DFT results

Mg<sub>2</sub>Pd<sub>3</sub>Ag<sub>3</sub> [Pmmm] by r2SCAN meta-GGA => volume per atom 16.1 A^3/atom
Sn6As2Se3S [C2/m] by r2SCAN+rVV10 => volume per atom 25.1 A^3/atom
CrMnFeGa [I-4m2] by r2SCAN meta-GGA => volume per atom 13.3 A^3/atom
K<sub>2</sub>In<sub>2</sub>Sb<sub>2</sub>O [C2/m] by r2SCAN+rVV10 => volume per atom 28.6 A^3/atom
NiRh<sub>7</sub> [Fm-3m] by r2SCAN meta-GGA => volume per atom 13.5 A^3/atom
Cs<sub>5</sub>H<sub>3</sub>Br<sub>2</sub> [C2/m] by r2SCAN+rVV10 => volume per atom 37.7 A^3/atom
Ba5Te4I [Immm] by r2SCAN+rVV10 => volume per atom 42.7 A^3/atom
CH<sub>8</sub>N<sub>3</sub>O<sub>3</sub>P [P2<sub>1</sub>] by r2SCAN+rVV10 => volume per atom 8.9 A^3/atom; vs experiment: volume = 9.54 Å³/atom (293 K, diffraction)
TlHgCoCl<sub>5</sub> [C2/c] by r2SCAN+U+rVV10 => volume per atom 27.1 A^3/atom
YCo3 [R-3m] by r2SCAN meta-GGA => volume per atom 16.7 A^3/atom
ZrRhZnAl [F-43m] by r2SCAN meta-GGA => volume per atom 15.8 A^3/atom
BaCuH3 [Cmc21] by r2SCAN meta-GGA => volume per atom 14.2 A^3/atom
CsAs<sub>2</sub>Se<sub>3</sub> [Pnma] by r2SCAN+rVV10 => volume per atom 30.6 A^3/atom
NiIr<sub>2</sub> [Immm] by r2SCAN meta-GGA => volume per atom 13.0 A^3/atom
YPtGa<sub>3</sub> [I4mm] by r2SCAN meta-GGA => volume per atom 18.8 A^3/atom
Pd<sub>8</sub>Ge<sub>2</sub>As [C2/m] by r2SCAN meta-GGA => volume per atom 15.2 A^3/atom